HSE06 run on Pb5SrTe6 (space group #12), -3% biaxial strain parallel to (001) finished: calculated electronic band gap = 1.32 eV
HSE06 run on Mg3CrO6 (space group R3), on the lattice of Mg3MoO6 finished: calculated electronic band gap = 2.08 eV
HSE06 run on BiCuAg (space group #139), [100] axis strained uniaxially by -2.4% finished: calculated electronic band gap = 0.00 eV
TM run on In4Co3FeTi8 (space group #1) finished: calculated electronic band gap = 0.00 eV
HSEsol run on SnHfFeLiO6 (space group #146), with the lattice vectors of LiFeHfTiO6 finished: calculated electronic band gap = 3.46 eV
r²SCANh run on SiO2 (space group #1) finished: calculated electronic band gap = 7.36 eV [expt.: SiO2 (quartz, P3121): band gap = 9.0 eV (approximate)]
HSE06 run on CaC2 (space group #139), pressurized to 8 GPa finished: calculated electronic band gap = 1.94 eV
GW (G0W0@r²SCAN) run on La2RbCsO4 (space group #187) finished: calculated electronic band gap = 4.39 eV
PBEsol+SOC run on PtNi4 (space group I4/mmm), spins alternating (100) planes finished: calculated electronic band gap = 0.00 eV
LDA run on MgAg2ZrSe4 (space group I-4), +3.6% biaxial strain in the (001) plane, other dimensions held finished: calculated electronic band gap = 1.60 eV
HSE06+D3(BJ) run on C10H8N2 (space group #14) finished: calculated electronic band gap = 4.08 eV
mBEEF run on Cu3Nb (space group #225) finished: calculated electronic band gap = 0.00 eV
PBE0-1/3 run on BeCN2 (space group I-42d) finished: calculated electronic band gap = 7.37 eV
HISS run on fcc Rh, -2% biaxial strain parallel to (110) finished: calculated electronic band gap = 0.00 eV [expt.: unstrained Rh (Fm-3m): band gap = 0 eV (a metal, no gap)]
RS-DDH run on Hg2Cs2Br2I3Cl (space group #6), [001] axis strained uniaxially by +1.6% (remark: doubtful: the cell may not be fully relaxed) finished: calculated electronic band gap = 4.06 eV
rMS-RPBEl run on In3Ga3Al4P6Bi4 (space group #8) finished: calculated electronic band gap = 0.00 eV
GW (G0W0@r²SCAN) run on AgGaSO (space group P1), P1 order with 55% unlike pairs (remark: doubtful: a label or description may not fit the structure that was computed) finished: calculated electronic band gap = 1.84 eV
HSE06 run on RbVS2O8 (space group C2/m) finished: calculated electronic band gap = 2.80 eV
MGGAC run on Al4ZrTa (space group #216), with the lattice vectors of HfZrAl4 finished: calculated electronic band gap = 0.00 eV
HSE06 run on famatinite Cu3SbS4 (space group I-42m) (remark: doubtful) finished: calculated electronic band gap = 0.48 eV [expt.: band gap = 0.74 eV (famatinite, 298 K)]
PBE0 run on MgZnGa2Al2O8 (space group Imm2), -0.5% biaxial strain in the (001) plane finished: calculated electronic band gap = 6.16 eV
HISS run on Ni3Si (space group #225) finished: calculated electronic band gap = 0.00 eV [expt.: Ni3Si (Pm-3m): band gap = 0 eV (metallic, no gap)]
r²SCAN-L run on BaSi7P10 (space group #1) finished: calculated electronic band gap = 1.02 eV
r²SCAN run on In5P2As3 (space group I-4m2), -0.8% biaxial strain in the (110) plane finished: calculated electronic band gap = 0.44 eV [expt.: In5P2As3 (alloy, F-43m): band gap = 0.79 eV (film, 77 K, photoluminescence)]